Calculated properties

rock salt cesium hydride / DFT (LDA) / hole mass (harmonic mean over directions): 0.526 m_e / shear modulus (Hill average): 8.01 GPa / Young's modulus (Hill average): 19.66 GPa / elastic constant C11: 34.09 GPa / elastic constant C12: 0.95 GPa / elastic constant C44: 4.69 GPa
β-silicon carbide, under uniaxial strain of -3% in the [001] direction, other dimensions fixed / DFT (LDA) / hole mass (harmonic mean over directions): 0.511 m_e / energy relative to the unstrained cell: 11.58 meV/atom / uniaxial stress, positive in tension: -12.29 GPa [measured: unstrained SiC (3C, F-43m): hole mass 0.45 m_e]
B3 beryllium telluride / DFT-PBE / hole mass (harmonic mean over directions): 0.284 m_e / shear modulus (Hill average): 40.82 GPa / Young's modulus (Hill average): 98.92 GPa / elastic constant C11: 97.75 GPa / elastic constant C12: 36.90 GPa [measured: BeTe (F-43m): C11 89 GPa (film, Raman frequencies of folded acoustic phonons)]
magnesium zinc selenide MgZnSe₂ [P3m1, no. 156], biaxially strained by -1% in the (0001) plane / DFT (LDA) / hole mass (harmonic mean over directions): 0.323 m_e
Al₂InAs₂Sb [I4̄m2, no. 119] / DFT-PBE / hole mass (harmonic mean over directions): 0.106 m_e
rock-salt LiCl [Fm-3m] / WC (remark: doubtful) / hole mass (harmonic mean over directions): 1.114 m_e
Ba2PI [R-3m] / DFT-PBEsol / hole mass (harmonic mean over directions): 1.230 m_e / shear modulus (Hill average): 15.28 GPa / Young's modulus (Hill average): 38.92 GPa / elastic constant C11: 51.83 GPa / elastic constant C12: 16.73 GPa
Ga3AlN4 [I-42m] / DFT-PBEsol / hole mass (harmonic mean over directions): 0.454 m_e
InAl2P2As [I-4m2], on the lattice of InAl2P2Sb / mBJ / hole mass (harmonic mean over directions): 0.316 m_e
rosiaite-type calcium metaantimonate / DFT-PBEsol / hole mass (harmonic mean over directions): 3.243 m_e
BN [F-43m] / DFT (LDA) / hole mass (harmonic mean over directions): 0.526 m_e
magnesium zinc oxide MgZn₂O₃ [I4̄m2, no. 119], uniaxial [001] strain of +1.5% / RPBE+D3 / hole mass (harmonic mean over directions): 0.712 m_e
rutile stannic oxide, (001)-plane biaxial strain: -2.4%, cell clamped out of plane / DFT (LDA) / hole mass (harmonic mean over directions): 1.384 m_e / energy relative to the unstrained cell: 18.52 meV/atom / mean in-plane stress, positive in tension: -11.24 GPa
cesium potassium iodide CsK₃I₄ [Pm3̄m, no. 221] / PBEsol+D3 / hole mass (harmonic mean over directions): 0.918 m_e
cristobalite-type boron phosphate [I4̄, no. 82], biaxially strained by +3% in the (100) plane / PBEsol+D3 / hole mass (harmonic mean over directions): 4.243 m_e / energy relative to the unstrained cell: 11.89 meV/atom / mean in-plane stress, positive in tension: 6.170 GPa
beryllium zinc sulfide BeZnS₂ [P4̄m2, no. 115], uniaxial [001] strain of -2.4% / SCAN / hole mass (harmonic mean over directions): 0.454 m_e / energy relative to the unstrained cell: 2.791 meV/atom / uniaxial stress, positive in tension: -2.108 GPa
magnesium germanium nitride (MgGeN₂) [R3m, no. 160] / rSCAN (remark: doubtful) / hole mass (harmonic mean over directions): 0.545 m_e
rubidium azide (RbN₃) [P4/mmm, no. 123], external pressure of 4 GPa / DFT-PBEsol (remark: doubtful) / hole mass (harmonic mean over directions): 1.756 m_e
AlB₂N₂P [I4̄m2, no. 119] / DFT-PBE / hole mass (harmonic mean over directions): 0.393 m_e / shear modulus (Hill average): 163.7 GPa / Young's modulus (Hill average): 388.7 GPa / elastic constant C11: 457.0 GPa / elastic constant C12: 28.99 GPa
cesium mercury fluoride CsHgF₃ [Pm3̄m, no. 221], with the lattice vectors of CsCdF₃ / optB88-vdW (remark: doubtful) / hole mass (harmonic mean over directions): 0.799 m_e
half-Heusler PtHfGe [F4̄3m, no. 216], uniaxial [001] strain of +1.6% / DFT-PBEsol / hole mass (harmonic mean over directions): 0.306 m_e / shear modulus (Hill average): 65.14 GPa / Young's modulus (Hill average): 172.2 GPa / energy relative to the unstrained cell: 1.742 meV/atom / uniaxial stress, positive in tension: 2.012 GPa / Poisson's ratio (Hill average): 0.322
ZnGeN2 [R-3m] / PBE+U / hole mass (harmonic mean over directions): 0.682 m_e
indium aluminum nitride InAlN₂ [R3m, no. 160] / DFT-r2SCAN / hole mass (harmonic mean over directions): 0.420 m_e
MgCd3Te4 [P-43m] / DFT-PBEsol / hole mass (harmonic mean over directions): 0.211 m_e / shear modulus (Hill average): 13.17 GPa / Young's modulus (Hill average): 35.60 GPa / highest zone-centre vibration of the computed cell: 245.8 cm⁻¹ / energy of mixing from CdTe and MgTe in the F-43m structure: 2.173 meV/atom / Poisson's ratio (Hill average): 0.352